Calculated properties

| Formula | Symmetry | Case | Theory | Remark | Result | observed |
|---|---|---|---|---|---|---|
| LaFe2Zn2C | P4/mmm | - | HSE12 | doubtful | atomic volume 15.9 A^3/atom | - |
| CaCuBi | P63mc | - | DFT-PBEsol | - | transverse elastic wave velocity in the polycrystal 2.147 km/s; θD from elastic constants 249.3 K | - |
| CoC4N2H4I2 | Cmmm | - | rVV10 | - | wavenumber of the lowest-lying optical phonon at the Brillouin zone centre (negative if imaginary) -63.20 cm-1 | - |
| Sc5CoGa4 | P4/mmm | under biaxial strain of -1% in the (001) plane | DFT-PBEsol | - | atomic volume 17.4 A^3/atom | - |
| ZrS3 | P21/m | shear strain of +6.75% between the [001] and [010] directions | rev-vdW-DF2 | doubtful | hole effective mass mh* harmonically averaged over directions 0.789 m0 | unstrained ZrS3 (P21/m): hole mass = 0.87 m_e (along b, nano-ARPES) |
| LaMnO3 | R-3 | - | DFT-PBEsol | not the ground state | magnetic moment 0.20 μB per atom | - |
| ZrTi2SnSe8 | P2 | - | rev-vdW-DF2 | - | theoretical band gap 0.00 eV | - |
| MgSn2As2 | Cmc21 | -1% uniaxial deformation along [100] | DFT-PBEsol | - | stress along the uniaxial loading direction (positive for tension) -0.564 GPa | - |
| Hf3TeS5 | P31m | - | r²SCAN+D3(BJ) | - | hole effective mass mh* harmonically averaged over directions 0.459 m0 | - |
| PbCd3S4 | Cm | - | PET-OMAD-S+D3(BJ) (machine-learned potential) | - | maximum phonon frequency at Γ (simulation cell) 320.0 cm-1; energy difference ΔE with respect to the Pm ordered configuration -2.811 meV per atom | - |
| 1T-TiSe2 | P-3m1 | at 4 GPa, started as P-3c1 | GAM | doubtful | DOS near EF (about ±0.4 eV) 0.343 states/eV per atom | - |
| Ti2Pd3NiGe3 | Amm2 | under biaxial strain of -1.5% in the (001) plane | DFT-PBEsol | - | atomic volume 14.6 A^3/atom | - |
| WB2 | R-3m | - | BEEF-vdW | - | bulk modulus K 309 GPa | WB2 (P63/mmc): bulk modulus = 349 GPa (powder, ultrasonic) |
| In2Al2P3Sb | R3m | - | MACE-MPA-0 (machine-learned potential) | - | wavenumber of the lowest-lying optical phonon at the Brillouin zone centre (negative if imaginary) 39.01 cm-1 | - |
| Pt9AuSn2 | P4/mmm | under biaxial strain of +3% in the (001) plane | HSEsol | - | DOS near EF (about ±0.4 eV) 0.626 states/eV per atom; average in-plane stress (tensile positive) 3.824 GPa | - |
| HfTi4Se5Te5 | P3m1 | - | r²SCAN+rVV10 | - | formation energy -1.08 eV/atom | - |
| Mn2CoIn | F-43m | - | SOGGA | doubtful | magnetic moment 0.49 μB per atom | saturation moment per atom = 0.475 μB (polycrystal, 5 K, SQUID) |
| Ba4Sn | I4/m | - | r²SCAN+SOC | - | formation energy -0.36 eV/atom | - |
| CaRhN | P42/mmc | - | DFT-r2SCAN | - | refractive index at a wavelength of 193 nm 1.606; imaginary refractive index (193 nm) 1.254 | - |
| In2Te3 | P3m1 | - | BEEF-vdW | - | theoretical band gap 0.00 eV | In2Te3 (F-43m): band gap = 1.2 eV |
| W2MnPd9 | P4/mmm | - | PET-OMat-S (machine-learned potential) | - | c44 96.88 GPa; Poisson's ratio (Hill) 0.310; polycrystalline longitudinal sound velocity 4.817 km/s; transverse elastic wave velocity in the polycrystal 2.527 km/s; θD from elastic constants 339.3 K | - |
| C11H17NSe3 | P1 | - | r²SCAN+D3(BJ) | - | me* 3.80 m0 | - |
| Sc2O | P63mc | - | MS-B86bl | - | DOS near EF (about ±0.2 eV) 0.928 states/eV per atom | - |
| CuCNS | P63mc | shear strain of +1.12% between the [0001] and [11-20] directions | DFT-r2SCAN | - | me* 0.76 m0 | - |
| VMnFeMg | P-43m | - | DFT (LDA) | doubtful | DOS near EF (about ±0.4 eV) 1.145 states/eV per atom; DOS spin polarization near EF -29.12 %; largest atomic spin magnetic moment 2.438 Bohr magnetons | - |
| Pd9Ni2Te | P4/mmm | - | DFT-PBEsol | - | lattice parameter along the a axis 3.897 Å; lattice parameter c 11.51 Å; ρ 11.43 g/cm³; average nearest-neighbor distance 2.681 Å | - |
| Mg3Pb3Se2Te4 | P3m1 | - | DFT (LDA) | - | hole effective mass mh* harmonically averaged over directions 0.713 m0 | - |
| Ca2Ir3As4 | P4mm | - | DFT-PBEsol | doubtful | DOS near EF (about ±0.2 eV) 0.407 states/eV per atom | - |
| FeTe | P63/mmc | - | DFT-PBEsol | - | magnetic moment 0.72 μB per atom | - |
| Cd4S3Se | Pm | shear strain of +4.5% between the [100] and [001] directions | DFT-PBEsol | - | theoretical lowest direct band-gap energy E_dir 0.837 eV | - |
| C2F6Hg2O6S2 | P-1 | 6 GPa | rVV10 | doubtful: the cell isn't fully relaxed; without LO-TO splitting | highest phonon wavenumber at q = 0 (without LO–TO splitting) 1181 cm-1 | - |
| V2Al | Fmmm | - | DFT-PBEsol | - | DOS near EF (about ±0.2 eV) 0.873 states/eV per atom; Fermi-surface average of vF 2.961 10⁵ m/s; G_VRH 71.64 GPa; E_VRH 187.7 GPa; E − E(I4/mmm) 44.97 meV per atom; Poisson's ratio (Hill) 0.310 | - |